Computed values

* AlGa3In2As6 [P3m1], Hg-for-Al substitution, 1/4 substitution: r²SCAN lattice constant a 4.102 Å, cell parameter along the c axis 20.45 Å, mean distance between the dopant and its 4 nearest neighbours 2.616 Å, ΔV_atom/V_atom 0.714 %
* ordered Sc0.5In0.25Al0.25N [Pmm2]: r²SCAN lattice constant a 3.147 Å, unit-cell edge length b 4.496 Å, cell parameter along the c axis 6.258 Å
* LiBaB3S6 [Cc]: PBE lattice constant a 15.22 Å, unit-cell edge length b 8.913 Å, cell parameter along the c axis 8.510 Å, ρ_calc 2.392 g/cm3, mean nearest-neighbour (NN) spacing 1.991 Å, ∠(a, c) of the conventional cell 117.4 ° [lab value: a = 15.116, b = 8.824, c = 8.179 Å (diffraction, on the paper's own axes)]
* fcc platinum: PBE lattice constant a 3.968 Å, ρ_calc 20.74 g/cm3, mean nearest-neighbour (NN) spacing 2.806 Å, average distance from Pt to its 12 nearest neighbors 2.806 Å [lab value: a = 3.924 Å (fcc), density = 21.47 g/cm³ (fcc, 298 K)]